Simulation summary

formula	space group	method	volume [Å³ per atom]	experimental value
In3 Ti4 Zn1	#123	r2SCAN	18	-
Cu2 O2 Sr1	#141	r²SCANh	15	-
Cu1 Na1 Se2	#58	r²SCAN+rVV10	22	-
Au3 Ba3 Pd2	#63	r2SCAN	29	-
Mg5Te4S	I-4m2	r²SCAN+rVV10	31	-
Ba2YTaO6	I4/m	r²SCAN0	15	-
Cu2ZnGeTe3S	Cm	r²SCAN+rVV10	24	-
Cu2InAlTe4	I-4	r²SCAN+rVV10	28	-
Co3 Fe2 Ge1	#164	r2SCAN	12	-
As1 Ge1 P1 Zn1	#24	r2SCAN	21	-
Mn2GaPaO6	R3	r2SCAN	12	-
Lu1 Ru2 Si2	#139	r2SCAN	16	volume = 16.06 Å³/atom (diffraction)
Ag1 F6 Hg1	#2	r2SCAN	15	-
Cu4 Si3 Sr1	#123	r2SCAN	16	-
Mg2HgZnTe4	I-42m	r²SCAN+rVV10	32	-
CaIn10O16	R3m	r2SCAN	14	-
Al2 Cu1 Li1 Te4	#82	r²SCAN+rVV10	28	-
Cl6 Mn2 Pb1	#162	r²SCAN+U+rVV10	25	-
Co3 Sc2 Si1	#194	r2SCAN	14	volume = 13.96 Å³/atom (diffraction)
Al1 N1 O2 Zn2	#36	r2SCAN	11	-
Ga2 O4 Zn1	#74	r²SCAN+U	10	-
Bi2 Sn2 Te5	#164	HSE06+D3	31	-
Ag2 Sn2 Te3	#14	r²SCAN+rVV10	29	-
Ag1 As2 In3 Se2	#115	r2SCAN	28	-
Ca1 Na1 Pt4	#216	r2SCAN	18	-
Ca2 Nd1 O6 Ta1	#4	HSE06	13	-
Au3 Cs1 Ga2	#62	r2SCAN	23	volume = 22.58 Å³/atom (293 K, diffraction)
Ba3 Mo4 O16 Sr1	#1	r²SCAN+U	16	-
famatinite-type Cu$_3$AsSe$_4$	-	r2SCAN	21	-
O7 Ta1 Y3	#20	HSE06	13	volume = 13.17 Å³/atom (diffraction)
Ca5Al	Pnma	r2SCAN	38	-
La3 O1 Ti1	#221	r²SCAN+rVV10	26	-